First-principles data

- MoPt [Pm-3m]: PET-OMat-S (machine-learned potential) average volume per atom 16.0 Å³/atom
- hexagonal K5AgS3 [P-62m], +3% biaxial (0001) strain at constant perpendicular cell length: GGA-PBEsol energy difference ΔE with respect to the unstrained lattice 9.355 meV/atom, mean biaxial stress (tension positive) 1.474 GPa
- rhombohedral CuBiNCl [R3m]: rev-vdW-DF2 density ρ 7.555 g/cm^3, avg. NN distance rNN 2.371 Å, cell length a 3.537 Å, lattice parameter c 19.59 Å, ⟨d⟩ from the Cl site to its 3 NNs 2.403 Å
- Rb4MgMn3F12 [Im-3m]: PBE+U maximum local spin moment 4.670 Bohr magnetons
- Ge2Sb2SeSTe3 [Cm], at 8 GPa: r²SCAN maximum distance from S to its first-shell neighbors 2.567 Å, volumetric change -17.09 %
- monoclinic TiSi2O6 [C2], biaxial ε∥ = +1%, (100) plane: GGA-PBE average volume per atom 14.5 Å³/atom
- w-boron nitride [P63mc]: GGA-PBEsol cell length a 2.542 Å, lattice parameter c 4.204 Å, density ρ 3.502 g/cm^3, avg. NN distance rNN 1.560 Å [expt.: a = 2.55 Å (wurtzite, 300 K), density = 3.48 g/cm³ (wurtzite, 300 K)]
- tetragonal KAgTe [P4/nmm], uniaxially strained by +1.5% along [100]: GGA-PBEsol (remark: without LO-TO splitting) maximum zone-center phonon frequency (no LO-TO splitting) 132 cm-1
- tetragonal ordered Sc0.5Al0.5N [P4/mmm], applied [100]–[001] shear of +3%: vdW-DF-C09 hole effective mass (harmonic mean over directions) 0.318 mₑ, energy difference ΔE with respect to the unstrained lattice 5.729 meV/atom, shearing stress (τ) 6.113 GPa
- tetragonal MgCu2Se2 [P-4m2]: r²SCAN average volume per atom 19.6 Å³/atom
- tetragonal barium titanate: rigid-ion Morse (force field) (remark: doubtful; without LO-TO splitting) maximum zone-center phonon frequency (no LO-TO splitting) 644 cm-1 [expt.: highest zone-centre phonon = 520 cm⁻¹ (tetragonal perovskite, powder, 300 K, Raman spectroscopy)]
- tetragonal BaCaHf2O6 [P4/mmm]: r²SCAN (remark: doubtful) hole effective mass (harmonic mean over directions) 1.308 mₑ
- orthorhombic ordered Na0.75Rb0.25F [Cmmm], 42% unlike-species pairs, Imma ordering: PBE+D3 formation energy from the elements -2.72 eV/atom
- tetragonal In2AlPAs2 [I-4m2]: PET-MAD-S 1.6 (machine-learned potential) (remark: without LO-TO splitting) maximum zone-center phonon frequency (no LO-TO splitting) 361 cm-1
- Ge6TeS2Se3 [Cm]: GGA-PBE formation energy from the elements -0.17 eV/atom
- ordered MoS0.5Se1.5, nanosheet: rSCAN CBM effective mass 0.50 mₑ